HgC2NH2I2 (P-1): calculated and measured properties

Volume
- calculated, r2SCAN+rVV10: 21.35 Å³/atom
- lab: 21.60 Å³/atom (100 K, diffraction)